DFT results

With r2SCAN meta-GGA, we obtain for yttrium monoselenide (YSe) [Fm-3m] (same cell size and shape as YS) an electron-phonon resistivity at 300 K of 18.7 μΩ·cm.
Calculations on IrO2 [P42/mnm] (+1.2% biaxial strain in the (001) plane) with DFT-LDA yield an electronic density of states near the Fermi level (within about 0.2 eV) of 0.488 states/eV per atom.
Calculations on CsCl-type cesium bromide (at 8 gigapascals) with PET-OMAD-S (machine-learned potential) yield an arithmetic mean of the Voigt and Reuss shear moduli of 23.41 GPa, a Hill Young's modulus EH of 61.03 GPa, a c11 of 68.65 GPa, a c12 of 43.27 GPa, a c44 of 35.25 GPa and a Poisson's ratio (Voigt–Reuss–Hill average) of 0.303. When CsBr (CsCl type, Pm-3m) at ambient pressure is measured, the C11 is 30.77 GPa (single crystal, 286 K) and the C12 is 8.07 GPa (single crystal, 298 K). When CsBr (Pm-3m) at ambient pressure is measured, the shear modulus is 8.9 GPa (298 K, Hill average of single-crystal elastic constants, ultrasonic), the Young's modulus is 22 GPa, the C44 is 7.56 GPa (single crystal, 300 K) and the Poisson's ratio is 0.266 (polycrystal, 293 K, Hill average computed from single-crystal elastic constants).
Calculations on cadmium mercury sulfide (CdHgS2) [P3m1] with DFT (PBEsol) yield a calculated minimum direct band gap of 0.164 eV.
Calculations on delafossite silver indium oxide [R-3m] with DFT (PBEsol) yield a c33 of 320.8 GPa, a c44 of 11.10 GPa and a Poisson's ratio (Voigt–Reuss–Hill average) of 0.384.
Calculations on NbGa3 [I4/mmm] with DFT (PBE) yield an electronic density of states near the Fermi level (within about 0.2 eV) of 0.165 states/eV per atom and a mean Fermi speed of 3.359 10⁵ m/s.
With GFN1-xTB (tight binding), we obtain for zinc-blende BeSe [F-43m] (at 5 GPa) (remark: without LO-TO splitting) an ω_max(Γ) of 593 cm⁻¹. In experiments on BeSe (F-43m), the highest zone-centre phonon is 501 cm⁻¹ (film, Raman scattering).
Calculations on CNbSiW [Pmm2] with PET-OMat-S (machine-learned potential) yield a lowest optical-branch frequency at the BZ center (negative for an imaginary mode) of 117.2 cm⁻¹.
Calculations on D022 NbPd3 (sheared by +3.6% between the [001] and [110] axes) with DFT (PBEsol) yield an electronic density of states near the Fermi level (within about 0.2 eV) of 0.463 states/eV per atom, a mean Fermi speed of 4.588 10⁵ m/s, a strain energy of 7.437 meV per atom and a stress in shear of 4.432 GPa.
Calculations on cubic zirconium carbide (at 2 gigapascals) with DFT (PBEsol) yield an electron-phonon mass enhancement parameter λ of 0.169 and a conduction-electron mean free path at 300 K of 23.05 nm.
Calculations on B32 lithium aluminide ([111] axis strained uniaxially by +3%) with PET-OMat-S (machine-learned potential) yield a cell volume per atom of 16.3 Å^3/atom.
Calculations on nickel lead sulfide (Ni3Pb2S2) [R-3m] with DFT (PBEsol) yield a c44 of 37.77 GPa, a Poisson's ratio (Voigt–Reuss–Hill average) of 0.321, a vL (polycrystal) of 3.542 km/s, a polycrystalline shear wave velocity of 1.818 km/s and an elastic Debye temperature θD of 234.8 K.
With HSE06 hybrid DFT, we obtain for scandium indium nitride (ScInN2) [P3m1] (+2.4% (0001) biaxial strain) a calculated bandgap energy of 2.24 eV.
With DFT-LDA, we obtain for sodium indate (NaInO2) [R-3m] a directionally averaged hole effective mass (harmonic mean) of 1.308 m0.
With DFT (PBEsol), we obtain for hexagonal La2O3 [P-3m1] a bulk modulus of 124 GPa. When it is measured, the bulk modulus is 113 GPa (A-type hexagonal).
With DFT (PBEsol), we obtain for silver (Ag) a mean Fermi speed of 14.12 10⁵ m/s, an intraband plasma frequency ωp (isotropic average) of 9.204 eV and an orientation-averaged ρλ product of 8.348 10⁻¹⁶ Ω m². When Ag (Fm-3m) is measured, the plasma energy is 9.01 eV (Drude fit by eye to infrared optical constants).